Calculated properties

According to r2SCAN meta-GGA, BiSO [I4/mmm, No. 139] has a hole mass (harmonic mean over directions) of 0.323 m_e, an elastic constant C11 of 149.9 GPa, an elastic constant C12 of 84.55 GPa, an elastic constant C13 of 38.91 GPa and an elastic constant C33 of 122.2 GPa.

According to r2SCAN meta-GGA, B2AsP [P-4m2, No. 115] (superlattice period 1 + 1) has a static dielectric constant of 9.2.

According to HSE06 hybrid DFT, Ru5Cu [P-6m2, No. 187] has a density of states within about 0.2 eV of the Fermi level of 0.676 states/eV per atom.

At the HSE06 hybrid DFT level, HfPtAl [P63/mmc, No. 194] (constrained to the TiPtAl lattice) shows a density of states within about 0.2 eV of the Fermi level of 0.373 states/eV per atom.

According to PET-OMat-S (machine-learned potential), Sn2CGe [P-4m2] has a volume of 22.5 Å³/atom.

According to OFR2, In2Ga3N5 [Imm2] has a calculated smallest direct gap of 0.428 eV. Experiment gives In2Ga3N5 (alloy, P63mc) a band gap of 2.05 eV (film, optical transmission).

According to HISS, ZnIn2Se4 [P-42m] (+1% biaxial strain in the (001) plane) has a volume of 27.3 Å³/atom. As measured, unstrained ZnIn2Se4 (I-4) has a volume of 26.60 Å³/atom (diffraction).

According to HSE06 hybrid DFT, BaSrCa2P2O [I4mm, No. 107] (uniaxial strain ∥ [001]: -0.5%) has a calculated band gap of 1.48 eV.

According to LDA (VWN), Mg2RhAu4 [I4/mmm, No. 139] has a calculated band gap of 0.00 eV.

At the r2SCAN meta-GGA level, TiAgIn [F-43m, No. 216] (remark: doubtful: the gap is so narrow that the bands may be crossed or inverted) shows a calculated band gap of 0.13 eV.

According to DFT-LDA, TaGeAs [I4mm, No. 107] has a bulk modulus of 165 GPa.

According to DFT (PBEsol), ZrNb2Al [P4/mmm] has an elastic constant C33 of 233.3 GPa, an elastic constant C44 of 66.27 GPa, a Drude plasma energy (mean over directions) of 4.609 eV, a Drude plasma energy (in the basal plane) of 4.655 eV, a Drude plasma energy (along c) of 4.517 eV and a resistivity times mean free path, ρλ (mean over directions) of 9.709 10⁻¹⁶ Ω m².

According to r2SCAN+rVV10, Cd4S3Se [R3m] has a calculated smallest direct gap of 1.159 eV.

At the r2SCAN meta-GGA level, Co2WAl [P4/mmm] shows a bulk modulus of 251 GPa.

According to DFT-LDA, rock-salt indium(III) phosphide [Fm-3m, No. 225] (uniaxial strain ∥ [111]: -2.25%) (remark: without LO-TO splitting) has a highest zone-center phonon of 183 cm-1. When unstrained InP (zinc blende, F-43m) is measured, the highest zone-centre phonon is 302 cm⁻¹ (confocal micro-Raman).

At the HSE06 hybrid DFT level, Al3As2P [P3m1, No. 156] shows a calculated band gap of 2.06 eV.